Relaxed structures from a DFT study of Ni on Ge's site in GeO2 (P3121)

They can include metastable forms and reference structures, such as a clean host or a free molecule. Learned potentials proposed many of the starting structures, and made any amorphous part.

A periodic cell (Ge53NiO108, atomic moments summing to 3.7 μB), relaxed in r2SCAN:
162
Lattice="7.4813 -4.3193 -11.3487 0 8.6387 -11.3487 7.4813 4.3193 11.3487" pbc="T T T"
O 8.033 2.641 -17.53
Ge 6.364 2.392 -17.025
O 5.732 3.959 -16.535
O 6.18 1.334 -15.622
O 3.682 5.654 -15.62
O 8.673 5.654 -15.615
Ge 7.217 0 -15.131
Ge 4.723 4.322 -15.131
Ge 9.712 4.32 -15.13
O 8.671 2.986 -14.645
O 6.178 7.307 -14.646
O 11.165 7.303 -14.642
O 8.227 0.363 -13.728
O 5.737 4.683 -13.73
O 10.724 4.678 -13.727
Ge 8.859 1.931 -13.239
Ge 11.358 6.246 -13.238
Ge 6.372 6.25 -13.243
O 5.545 1.698 -12.752
O 3.057 6.008 -12.752
O 8.045 6.012 -12.752
O 8.037 2.629 -11.839
O 5.554 6.945 -11.839
O 10.538 6.941 -11.836
Ge 6.363 2.396 -11.35
Ge 3.876 6.719 -11.355
Ge 8.853 -1.924 -11.34
Ge 8.863 6.707 -11.349
O 8.22 -0.348 -10.868
O 5.729 3.964 -10.864
O 10.721 3.95 -10.858
O 3.221 8.298 -10.902
O 8.233 8.275 -10.86
O 13.228 8.272 -10.855
O 8.654 -2.932 -9.888
O 6.171 1.34 -9.946
O 11.159 1.323 -9.942
O 13.655 5.645 -9.944
O 3.685 5.668 -9.946
O 8.67 5.651 -9.945
Ge 7.212 0.007 -9.459
Ge 4.718 4.328 -9.461
Ge 9.709 4.318 -9.457
Ni 2.217 8.64 -9.458
Ge 7.222 8.638 -9.457
Ge 12.212 8.638 -9.457
O 6.172 -1.325 -8.968
O 3.677 2.996 -8.971
O 8.668 2.988 -8.968
O 1.174 7.253 -9.025
O 6.177 7.31 -8.968
O 11.168 7.308 -8.968
O 8.226 0.366 -8.057
O 5.73 4.685 -8.058
O 10.72 4.682 -8.054
O 8.232 9.002 -8.054
O 13.226 9.005 -8.058
O 3.221 8.981 -8.014
Ge 6.372 -2.383 -7.566
Ge 3.871 1.938 -7.569
Ge 8.858 1.932 -7.564
Ge 1.372 6.244 -7.573
Ge 11.353 6.25 -7.566
Ge 6.364 6.252 -7.567
O 8.04 -2.621 -7.067
O 5.544 1.699 -7.078
O 10.532 1.694 -7.075
O 3.041 6.004 -7.072
O 8.037 6.013 -7.076
O 13.025 6.01 -7.074
O 5.548 -1.691 -6.164
O 10.537 -1.69 -6.161
O 3.05 2.626 -6.164
O 8.038 2.626 -6.162
O 13.027 2.62 -6.16
O 5.54 6.945 -6.167
O 10.532 6.944 -6.164
Ge 3.875 -1.928 -5.674
Ge 8.863 -1.927 -5.67
Ge 1.377 2.388 -5.674
Ge 6.364 2.39 -5.675
Ge 11.352 2.386 -5.672
Ge 3.867 6.706 -5.677
Ge 8.859 6.708 -5.674
O 3.241 -0.36 -5.188
O 8.232 -0.358 -5.184
O 0.745 3.956 -5.186
O 5.731 3.958 -5.186
O 10.721 3.955 -5.185
O 3.24 8.276 -5.185
O 8.225 8.275 -5.187
O 1.189 1.333 -4.268
O 6.174 1.334 -4.271
O 11.162 1.329 -4.269
O 3.679 5.652 -4.271
O 8.668 5.651 -4.271
O 6.177 9.97 -4.268
Ge 2.23 -0.001 -3.784
Ge 7.217 0.003 -3.783
Ge 12.204 -0.003 -3.782
Ge 4.72 4.319 -3.783
Ge 9.71 4.319 -3.783
Ge 7.216 8.636 -3.782
O 3.679 2.987 -3.294
O 8.669 2.988 -3.294
O 13.662 2.984 -3.291
O 6.174 7.305 -3.294
O 11.163 7.309 -3.295
O 8.674 11.622 -3.298
O 3.24 0.363 -2.38
O 8.226 0.364 -2.379
O 13.213 0.361 -2.379
O 5.731 4.681 -2.38
O 10.721 4.684 -2.381
O 8.232 8.996 -2.382
Ge 3.867 1.933 -1.888
Ge 8.859 1.931 -1.89
Ge 13.845 1.927 -1.887
Ge 6.364 6.248 -1.89
Ge 11.352 6.252 -1.892
Ge 8.864 10.565 -1.895
O 0.551 1.676 -1.382
O 5.54 1.694 -1.399
O 10.532 1.694 -1.401
O 3.05 6.011 -1.4
O 8.038 6.012 -1.402
O 5.548 10.328 -1.399
O 3.041 2.635 -0.493
O 8.037 2.625 -0.488
O 13.025 2.628 -0.489
O 5.544 6.939 -0.486
O 10.532 6.944 -0.489
O 8.042 11.259 -0.497
Ge 6.364 2.386 0.001
Ge 11.353 2.388 0.001
Ge 3.871 6.7 0.004
Ge 8.858 6.706 0
Ge 6.373 11.021 0.002
O 5.731 3.953 0.492
O 10.72 3.956 0.488
O 8.226 8.273 0.492
O 6.176 1.327 1.402
O 11.167 1.329 1.403
O 8.667 5.651 1.403
Ge 4.719 4.31 1.895
Ge 9.71 4.32 1.892
Ge 7.213 8.631 1.894
O 3.685 2.971 2.38
O 8.67 2.987 2.381
O 6.172 7.299 2.381
O 5.729 4.675 3.298
O 10.721 4.688 3.292
O 8.221 8.986 3.304
Ge 3.875 1.92 3.79
Ge 8.863 1.931 3.784
Ge 6.362 6.242 3.785
O 5.554 1.696 4.273
O 10.537 1.697 4.272
O 8.037 6.009 4.275
O 8.044 2.625 5.188
Ge 6.371 2.388 5.678
O 5.736 3.956 6.165

A periodic cell (Ge53NiO108, charge +2), relaxed in r2SCAN:
162
Lattice="7.4813 -4.3193 -11.3487 0 8.6387 -11.3487 7.4813 4.3193 11.3487" pbc="T T T"
O 8.036 2.622 -17.489
Ge 6.36 2.389 -16.953
O 5.766 3.967 -16.498
O 8.634 5.596 -15.686
O 3.735 5.696 -15.629
O 6.302 1.381 -15.489
Ge 9.703 4.296 -15.186
Ge 7.2 -0.067 -15.121
Ge 4.735 4.351 -15.107
O 8.705 2.9 -14.7
O 11.173 7.224 -14.659
O 6.214 7.305 -14.711
O 10.676 4.622 -13.751
O 5.752 4.715 -13.71
O 8.292 0.294 -13.599
Ge 6.42 6.288 -13.284
Ge 8.872 2.048 -13.187
Ge 11.352 6.176 -13.246
O 8.083 6.034 -12.774
O 5.545 1.708 -12.743
O 3.069 6.105 -12.75
Ge 8.779 -1.006 -12.266
O 7.974 2.729 -11.858
O 5.613 7.021 -11.886
O 10.574 6.893 -11.836
Ge 8.891 6.713 -11.354
Ge 3.949 6.792 -11.396
Ge 6.299 2.464 -11.341
O 3.377 8.463 -10.964
O 10.735 3.934 -10.867
O 5.673 4.035 -10.881
O 8.306 8.298 -10.863
O 8.344 -0.145 -10.835
O 13.227 8.218 -10.84
O 6.145 1.382 -9.951
O 8.693 5.653 -9.954
O 11.158 1.292 -9.907
O 13.62 5.578 -9.93
O 3.713 5.821 -9.941
Ge 7.222 0.075 -9.478
Ge 9.739 4.33 -9.457
Ge 4.694 4.424 -9.46
Ge 7.304 8.659 -9.453
Ni 2.672 8.865 -9.478
Ge 12.222 8.623 -9.442
O 1.105 8.312 -9.191
O 6.304 -1.37 -9.082
O 8.708 2.983 -8.988
O 3.645 3.096 -8.981
O 0.95 6.99 -9.048
O 6.252 7.325 -8.995
O 11.207 7.288 -8.921
O 8.226 0.385 -8.069
O 5.731 4.73 -8.07
O 10.761 4.662 -8.055
O 13.28 9.018 -8.076
O 3.512 8.923 -7.999
O 8.303 9.005 -8.039
Ge 6.414 -2.356 -7.613
Ge 8.905 1.938 -7.579
Ge 3.888 2.008 -7.605
Ge 6.417 6.276 -7.586
Ge 11.379 6.221 -7.527
Ge 1.33 6.065 -7.435
O 8.11 -2.582 -7.161
O 10.566 1.66 -7.068
O 5.561 1.769 -7.117
O 3.041 6.006 -7.119
O 8.073 6.002 -7.073
O 13.041 5.955 -6.979
O 5.61 -1.637 -6.218
O 8.091 2.631 -6.177
O 3.042 2.699 -6.213
O 5.555 6.985 -6.211
O 10.59 -1.754 -6.125
O 13.045 2.596 -6.126
O 10.563 6.92 -6.13
Ge 3.944 -1.893 -5.686
Ge 8.885 -1.943 -5.704
Ge 1.409 2.358 -5.673
Ge 6.41 2.421 -5.713
Ge 11.362 2.354 -5.651
Ge 3.901 6.707 -5.718
Ge 8.882 6.692 -5.662
O 3.213 8.258 -5.251
O 8.29 -0.369 -5.211
O 3.295 -0.339 -5.168
O 10.752 3.929 -5.167
O 5.824 4.012 -5.231
O 8.239 8.258 -5.184
O 0.796 3.938 -5.114
O 6.216 1.35 -4.318
O 11.176 1.281 -4.256
O 8.684 5.638 -4.26
O 3.71 5.651 -4.317
O 1.25 1.353 -4.233
O 6.235 9.963 -4.217
Ge 12.197 -0.067 -3.782
Ge 2.264 -0.018 -3.772
Ge 7.25 0.013 -3.832
Ge 4.788 4.337 -3.847
Ge 9.722 4.303 -3.779
Ge 7.264 8.61 -3.756
O 3.772 2.953 -3.441
O 8.688 2.965 -3.302
O 13.583 3.001 -3.267
O 6.2 7.295 -3.274
O 11.183 7.326 -3.292
O 8.667 11.649 -3.264
O 8.219 0.353 -2.395
O 5.714 4.672 -2.382
O 10.743 4.678 -2.385
O 8.307 8.978 -2.376
O 13.184 0.306 -2.35
O 3.236 0.397 -2.349
Ge 3.918 1.975 -1.98
Ge 8.858 1.913 -1.897
Ge 13.715 1.897 -1.877
Ge 6.382 6.223 -1.882
Ge 11.347 6.253 -1.898
Ge 8.858 10.57 -1.875
O 10.522 1.66 -1.378
O 0.466 1.859 -1.408
O 8.05 5.98 -1.387
O 5.54 10.242 -1.4
O 5.516 1.679 -1.343
O 3.004 5.955 -1.315
O 2.981 2.892 -0.762
O 8.044 2.63 -0.501
O 12.963 2.643 -0.482
O 5.549 6.913 -0.482
O 10.539 6.945 -0.488
O 8.012 11.218 -0.47
Ge 6.387 2.39 0.02
Ge 11.297 2.379 0.035
Ge 8.87 6.692 0.006
Ge 6.334 10.954 0.006
Ge 3.897 6.677 0.053
O 5.728 3.949 0.503
O 10.681 3.952 0.503
O 8.219 8.257 0.5
O 6.227 1.333 1.424
O 11.172 1.313 1.435
O 8.667 5.673 1.434
Ge 4.728 4.284 1.915
Ge 9.707 4.342 1.924
Ge 7.166 8.546 1.881
O 3.725 2.896 2.385
O 8.679 3.01 2.433
O 6.148 7.211 2.39
O 5.706 4.621 3.348
O 10.769 4.741 3.277
O 8.169 8.879 3.326
Ge 8.928 1.933 3.811
Ge 6.356 6.189 3.821
Ge 4.017 1.95 3.852
O 5.683 1.723 4.319
O 10.618 1.729 4.257
O 8.033 5.961 4.312
O 8.159 2.608 5.257
Ge 6.489 2.389 5.75
O 5.8 3.943 6.209

A periodic cell (Ge53NiO108, charge +4), relaxed in r2SCAN:
162
Lattice="7.4813 -4.3193 -11.3487 0 8.6387 -11.3487 7.4813 4.3193 11.3487" pbc="T T T"
O 8.15 2.736 -17.612
Ge 6.493 2.478 -16.999
O 5.89 4.012 -16.374
O 8.664 5.659 -15.725
O 6.387 1.449 -15.559
O 3.718 5.634 -15.631
Ge 7.165 -0.05 -15.148
Ge 4.696 4.292 -15.101
Ge 9.735 4.401 -15.138
O 6.226 7.26 -14.8
O 8.672 3.03 -14.725
O 11.15 7.254 -14.62
O 10.645 4.705 -13.66
O 8.214 0.401 -13.625
O 5.525 4.809 -13.547
Ge 6.506 6.34 -13.353
Ge 8.753 2.154 -13.221
Ge 11.337 6.261 -13.171
O 7.876 -2.334 -12.779
O 5.394 1.654 -12.777
O 8.124 6.005 -12.797
O 2.974 5.492 -12.697
O 10.334 1.735 -12.629
Ge 8.671 -0.871 -12.265
O 7.761 2.921 -11.981
O 5.543 6.827 -11.916
O 10.514 7.011 -11.789
Ge 4.394 5.507 -11.733
Ge 6.165 2.438 -11.432
Ge 11.285 2.41 -11.281
Ge 8.848 6.719 -11.329
Ge 13.86 6.726 -11.313
O 8.093 0.085 -10.941
O 5.27 4 -10.924
O 7.998 8.197 -10.869
O 13.231 8.308 -10.867
O 10.709 4 -10.812
O 3.841 8.532 -10.36
O 11.074 1.295 -9.925
O 6.066 1.596 -9.896
O 8.624 5.671 -9.93
O 3.89 5.775 -9.937
O 13.757 5.757 -9.831
Ge 7.106 0.199 -9.467
Ge 12.201 8.669 -9.471
Ge 9.73 4.4 -9.392
Ge 7.107 8.656 -9.424
Ge 4.646 4.302 -9.188
O 6.163 -1.225 -9.076
O 1.914 7.357 -9.091
O 8.685 3.055 -8.958
O 11.213 7.317 -8.934
Ni 3.717 7.435 -8.883
O 3.545 3.045 -8.79
O 5.906 7.413 -8.794
O 8.168 0.45 -8.101
O 5.921 4.671 -8.071
O 0.857 4.77 -8.092
O 8.159 8.966 -8.055
O 13.236 9.095 -8.101
O 10.762 4.738 -8.004
O 3.43 8.809 -7.789
Ge 1.449 6.356 -7.669
Ge 6.34 -2.27 -7.643
Ge 8.869 1.979 -7.572
Ge 3.787 1.825 -7.484
Ge 6.453 6.262 -7.486
Ge 11.424 6.295 -7.514
O 3.261 6.238 -7.265
O 8.032 -2.51 -7.207
O 5.501 1.695 -7.123
O 10.525 1.666 -7.079
O 8.147 6.131 -7.14
O 13.101 6.076 -6.996
O 10.574 -1.777 -6.231
O 5.508 -1.608 -6.235
O 8.016 2.661 -6.184
O 2.99 2.495 -6.076
O 13.014 2.592 -6.112
O 5.651 6.894 -6.057
O 10.605 6.985 -6.103
Ge 8.872 -1.916 -5.782
Ge 3.863 -1.934 -5.683
Ge 11.329 2.347 -5.659
Ge 6.346 2.38 -5.721
Ge 1.319 2.226 -5.591
Ge 8.926 6.741 -5.646
Ge 3.956 6.765 -5.631
O 8.307 -0.327 -5.264
O 5.694 3.953 -5.262
O 10.668 3.908 -5.194
O 3.246 -0.391 -5.088
O 0.789 3.837 -5.07
O 3.343 8.312 -5.119
O 8.23 8.27 -5.135
O 3.551 5.559 -4.429
O 6.153 1.313 -4.33
O 11.124 1.288 -4.26
O 8.617 5.615 -4.323
O 6.132 9.92 -4.262
Ge 7.244 0.009 -3.901
Ge 4.648 4.275 -3.884
Ge 12.166 -0.045 -3.784
Ge 9.601 4.24 -3.834
Ge 7.142 8.565 -3.772
Ge 2.19 -0.12 -3.694
O 3.627 2.904 -3.46
O 8.544 2.93 -3.323
O 13.478 3.1 -3.259
O 6.065 7.237 -3.324
O 11.134 7.275 -3.3
O 8.781 11.404 -3.212
O 8.127 0.314 -2.401
O 13.181 0.359 -2.383
O 10.591 4.602 -2.409
O 5.535 4.651 -2.406
O 8.068 8.855 -2.296
O 3.046 0.409 -2.23
Ge 3.743 2.001 -1.954
Ge 8.766 1.884 -1.914
Ge 13.643 1.967 -1.895
Ge 6.241 6.192 -1.908
Ge 11.18 6.166 -1.924
Ge 8.823 10.358 -1.796
O 10.429 1.653 -1.404
O 7.903 5.916 -1.393
O 5.335 1.655 -1.313
O 5.517 10.306 -1.317
O 2.878 3.034 -0.766
O 7.936 2.544 -0.496
O 12.863 2.68 -0.498
O 5.453 6.9 -0.494
O 10.4 6.87 -0.507
O 8.074 11.192 -0.442
Ge 6.264 2.388 -0.011
Ge 11.204 2.378 0.009
Ge 8.717 6.639 -0.003
O 10.55 3.94 0.478
O 5.681 3.963 0.488
O 8.18 8.242 0.498
O 3.012 0.785 0.948
O 6.026 1.305 1.402
O 11.087 1.308 1.404
O 8.558 5.643 1.449
Ge 4.668 4.306 1.891
Ge 9.575 4.283 1.907
Ge 7.228 8.653 1.924
O 3.711 2.849 2.314
O 8.564 2.936 2.413
O 6.164 7.366 2.459
O 10.66 4.62 3.27
O 5.66 4.684 3.295
Ge 3.986 1.855 3.767
Ge 8.831 1.891 3.816
Ge 6.324 6.236 3.81
O 5.671 1.739 4.238
O 10.514 1.668 4.276
O 7.997 5.975 4.294
O 8.085 2.585 5.261
Ge 6.404 2.371 5.727
O 5.727 3.925 6.185
O 8.555 5.47 7.132

A periodic cell (Ge53NiO108, charge -1, atomic moments summing to 2.8 μB), relaxed in r2SCAN:
162
Lattice="7.4813 -4.3193 -11.3487 0 8.6387 -11.3487 7.4813 4.3193 11.3487" pbc="T T T"
O 8.05 2.601 -17.496
Ge 6.377 2.39 -17.025
O 5.73 3.954 -16.54
O 6.162 1.336 -15.62
O 3.68 5.651 -15.632
O 8.668 5.662 -15.614
Ge 7.204 0.006 -15.13
Ge 4.724 4.322 -15.139
Ge 9.702 4.326 -15.124
O 8.656 3.001 -14.628
O 6.173 7.303 -14.648
O 11.159 7.318 -14.63
O 8.214 0.378 -13.732
O 5.737 4.681 -13.739
O 10.712 4.691 -13.719
Ge 8.848 1.938 -13.231
Ge 6.351 6.253 -13.235
Ge 11.354 6.255 -13.231
O 3.064 6.015 -12.759
O 8.031 6.017 -12.752
O 5.534 1.705 -12.746
O 8.026 2.64 -11.833
O 5.547 6.946 -11.837
O 10.525 6.946 -11.832
Ge 8.849 6.712 -11.351
Ge 3.846 6.789 -11.354
Ge 8.832 -1.939 -11.303
Ge 6.353 2.399 -11.34
Ge 11.345 2.372 -11.332
O 8.201 -0.325 -10.893
O 10.715 3.944 -10.852
O 5.721 3.969 -10.869
O 8.227 8.282 -10.856
O 13.199 8.27 -10.869
O 3.23 8.355 -10.934
O 13.621 5.628 -9.955
O 3.672 5.69 -9.966
O 8.554 -2.936 -9.909
O 6.159 1.347 -9.938
O 11.151 1.319 -9.929
O 8.666 5.655 -9.947
Ge 7.208 0.005 -9.476
Ge 9.705 4.324 -9.455
Ge 4.698 4.359 -9.48
Ni 2.197 8.648 -9.458
Ge 7.211 8.645 -9.456
Ge 12.213 8.645 -9.457
O 6.137 -1.294 -8.958
O 3.669 3.014 -8.982
O 8.659 2.998 -8.965
O 1.084 7.263 -9.011
O 6.177 7.311 -8.971
O 11.161 7.32 -8.963
O 8.205 0.374 -8.059
O 5.718 4.692 -8.071
O 10.712 4.694 -8.052
O 8.229 9.008 -8.057
O 3.219 8.94 -7.975
O 13.203 9.02 -8.046
Ge 6.377 -2.372 -7.578
Ge 8.843 1.934 -7.566
Ge 3.864 1.961 -7.58
Ge 1.358 6.273 -7.613
Ge 6.342 6.258 -7.564
Ge 11.35 6.26 -7.564
O 8.039 -2.594 -7.067
O 5.533 1.711 -7.08
O 10.517 1.703 -7.074
O 3.02 5.976 -7.07
O 8.018 6.016 -7.075
O 13.017 6.014 -7.069
O 5.545 -1.689 -6.17
O 3.042 2.632 -6.169
O 8.026 2.634 -6.164
O 13.017 2.627 -6.167
O 5.52 6.938 -6.16
O 10.517 6.947 -6.165
O 10.547 -1.682 -6.149
Ge 3.874 -1.925 -5.682
Ge 8.873 -1.918 -5.67
Ge 1.368 2.394 -5.681
Ge 6.352 2.395 -5.673
Ge 11.345 2.389 -5.674
Ge 3.833 6.708 -5.694
Ge 8.843 6.712 -5.679
O 3.233 -0.361 -5.194
O 8.238 -0.349 -5.176
O 0.733 3.954 -5.18
O 5.719 3.96 -5.181
O 10.712 3.957 -5.184
O 3.239 8.278 -5.165
O 8.212 8.279 -5.19
O 1.176 1.33 -4.285
O 6.171 1.333 -4.274
O 11.156 1.336 -4.27
O 3.668 5.66 -4.273
O 8.661 5.655 -4.273
O 6.175 9.986 -4.263
Ge 2.222 0.004 -3.79
Ge 7.211 -0.001 -3.785
Ge 12.202 0.007 -3.777
Ge 4.699 4.324 -3.781
Ge 9.703 4.325 -3.782
Ge 7.212 8.651 -3.779
O 3.667 2.99 -3.288
O 8.66 2.996 -3.291
O 13.64 2.998 -3.294
O 6.172 7.317 -3.29
O 11.157 7.314 -3.297
O 8.67 11.625 -3.301
O 3.237 0.371 -2.398
O 8.21 0.372 -2.375
O 13.208 0.377 -2.376
O 5.72 4.689 -2.383
O 10.713 4.693 -2.381
O 8.24 8.999 -2.389
Ge 3.829 1.941 -1.867
Ge 8.841 1.939 -1.886
Ge 13.854 1.942 -1.89
Ge 6.352 6.254 -1.891
Ge 11.345 6.261 -1.892
Ge 8.873 10.569 -1.894
O 0.565 1.734 -1.421
O 5.516 1.711 -1.401
O 10.514 1.703 -1.398
O 3.04 6.018 -1.394
O 8.026 6.016 -1.4
O 5.543 10.338 -1.394
O 8.016 2.635 -0.489
O 13.015 2.637 -0.496
O 3.015 2.673 -0.492
O 5.533 6.939 -0.485
O 10.517 6.947 -0.491
O 8.036 11.25 -0.502
Ge 6.34 2.393 0.001
Ge 11.348 2.391 0
Ge 8.843 6.718 0.002
Ge 6.376 11.024 0.012
O 5.716 3.959 0.505
O 10.709 3.958 0.487
O 8.205 8.278 0.492
O 6.178 1.342 1.409
O 11.161 1.332 1.4
O 8.659 5.655 1.401
Ge 4.699 4.293 1.916
Ge 9.704 4.328 1.891
Ge 7.212 8.648 1.911
O 3.672 2.963 2.405
O 8.666 2.997 2.384
O 6.162 7.307 2.375
O 5.724 4.683 3.302
O 10.716 4.708 3.287
O 8.206 8.978 3.326
Ge 3.846 1.863 3.793
Ge 8.851 1.939 3.787
Ge 6.355 6.253 3.775
O 5.547 1.701 4.275
O 10.527 1.704 4.268
O 8.028 6.012 4.27
O 8.032 2.634 5.189
Ge 6.353 2.397 5.671
O 5.736 3.968 6.173

A periodic cell (Ge53NiO108, charge +1, atomic moments summing to 4.6 μB), relaxed in r2SCAN with forces of up to 0.12 eV/Å left:
162
Lattice="7.4813 -4.3193 -11.3487 0 8.6387 -11.3487 7.4813 4.3193 11.3487" pbc="T T T"
O 8.017 2.638 -17.526
Ge 6.336 2.393 -17.018
O 5.729 3.968 -16.536
O 6.179 1.336 -15.615
O 3.681 5.659 -15.616
O 8.656 5.652 -15.621
Ge 7.217 0.002 -15.131
Ge 4.716 4.324 -15.131
Ge 9.706 4.327 -15.13
O 8.67 2.986 -14.653
O 6.174 7.316 -14.646
O 11.163 7.301 -14.644
O 8.228 0.362 -13.725
O 5.734 4.687 -13.731
O 10.727 4.68 -13.735
Ge 6.388 6.249 -13.257
Ge 8.855 1.938 -13.241
Ge 11.356 6.248 -13.239
O 5.543 1.697 -12.751
O 3.044 6.007 -12.773
O 8.053 6.014 -12.753
O 8.033 2.627 -11.838
O 5.555 6.934 -11.845
O 10.542 6.943 -11.835
Ge 8.86 -1.864 -11.397
Ge 6.358 2.395 -11.351
Ge 11.349 2.391 -11.353
Ge 3.892 6.648 -11.377
Ge 13.847 6.711 -11.351
Ge 8.868 6.71 -11.346
O 5.725 3.964 -10.858
O 10.719 3.958 -10.861
O 8.227 8.277 -10.864
O 13.237 8.285 -10.852
O 8.25 -0.328 -10.833
O 3.258 8.239 -10.831
O 8.673 -2.987 -9.985
O 3.668 5.639 -9.951
O 6.162 1.341 -9.944
O 11.153 1.333 -9.95
O 8.668 5.653 -9.946
O 13.69 5.674 -9.925
Ge 9.707 4.321 -9.457
Ni 2.215 8.64 -9.458
Ge 7.223 8.64 -9.458
Ge 12.206 8.639 -9.456
Ge 7.205 0.025 -9.437
Ge 4.723 4.309 -9.447
O 6.212 -1.357 -8.99
O 3.671 2.988 -8.962
O 8.665 2.988 -8.969
O 6.169 7.312 -8.973
O 11.172 7.304 -8.972
O 1.195 7.306 -8.932
O 10.722 4.679 -8.057
O 3.253 9.041 -8.082
O 8.225 9.003 -8.051
O 13.233 8.994 -8.058
O 8.216 0.374 -8.037
O 5.723 4.693 -8.046
Ge 6.364 -2.391 -7.561
Ge 3.867 1.93 -7.559
Ge 8.858 1.946 -7.557
Ge 11.35 6.247 -7.567
Ge 6.376 6.256 -7.569
Ge 1.377 6.187 -7.515
O 8.05 -2.612 -7.088
O 5.542 1.699 -7.073
O 10.531 1.692 -7.075
O 3.062 6.032 -7.073
O 8.043 6.015 -7.077
O 13.027 6.007 -7.078
O 5.549 -1.687 -6.165
O 3.045 2.63 -6.159
O 8.036 2.635 -6.156
O 13.025 2.624 -6.16
O 10.537 6.946 -6.164
O 5.548 6.967 -6.174
O 10.523 -1.687 -6.138
Ge 3.873 -1.926 -5.673
Ge 8.838 -1.918 -5.663
Ge 1.373 2.385 -5.671
Ge 6.363 2.395 -5.672
Ge 11.349 2.391 -5.672
Ge 3.89 6.717 -5.657
Ge 8.865 6.706 -5.673
O 3.244 -0.357 -5.178
O 8.216 -0.35 -5.184
O 0.747 3.961 -5.188
O 5.726 3.965 -5.19
O 10.721 3.959 -5.185
O 3.217 8.281 -5.207
O 8.226 8.274 -5.19
O 1.188 1.336 -4.258
O 6.163 1.344 -4.264
O 11.161 1.331 -4.27
O 3.677 5.655 -4.267
O 8.667 5.652 -4.27
O 6.172 9.963 -4.268
Ge 2.224 -0.004 -3.782
Ge 7.211 0.018 -3.776
Ge 12.198 -0.001 -3.781
Ge 4.725 4.322 -3.782
Ge 9.708 4.32 -3.782
Ge 7.211 8.625 -3.789
O 3.677 2.988 -3.297
O 8.667 2.989 -3.293
O 13.66 2.987 -3.297
O 6.164 7.298 -3.299
O 11.162 7.31 -3.293
O 8.658 11.628 -3.289
O 3.219 0.362 -2.358
O 8.226 0.368 -2.376
O 13.212 0.355 -2.376
O 5.727 4.677 -2.375
O 10.721 4.681 -2.38
O 8.216 8.991 -2.38
Ge 3.891 1.926 -1.907
Ge 8.865 1.935 -1.89
Ge 13.818 1.93 -1.894
Ge 6.364 6.247 -1.892
Ge 11.349 6.249 -1.891
Ge 8.841 10.558 -1.899
O 0.537 1.686 -1.387
O 5.549 1.678 -1.393
O 10.538 1.695 -1.399
O 3.046 6.01 -1.404
O 8.037 6.007 -1.406
O 5.551 10.329 -1.399
O 3.064 2.609 -0.489
O 8.044 2.626 -0.485
O 13.027 2.634 -0.485
O 5.543 6.942 -0.49
O 10.532 6.948 -0.488
O 8.054 11.251 -0.473
Ge 6.376 2.385 0.005
Ge 11.35 2.394 0.003
Ge 8.859 6.696 -0.005
O 5.723 3.947 0.483
O 10.721 3.962 0.492
O 8.22 8.267 0.476
O 6.166 1.326 1.406
O 11.172 1.336 1.407
O 8.664 5.652 1.406
Ge 4.723 4.332 1.884
Ge 9.707 4.32 1.893
Ge 7.204 8.615 1.874
O 3.665 3.003 2.386
O 8.667 2.987 2.381
O 6.163 7.298 2.381
O 5.725 4.675 3.295
O 10.719 4.683 3.297
O 8.246 8.97 3.271
Ge 8.866 1.931 3.782
Ge 3.888 1.993 3.813
Ge 6.357 6.244 3.788
O 5.553 1.713 4.278
O 10.54 1.697 4.272
O 8.032 6.012 4.276
O 8.051 2.626 5.189
Ge 6.385 2.393 5.691
O 5.734 3.955 6.167
